r2SCAN+D3 run on α-InCl finished: volume = 28.4 Å³ per atom [expt.: volume = 29.56 Å³/atom (diffraction)]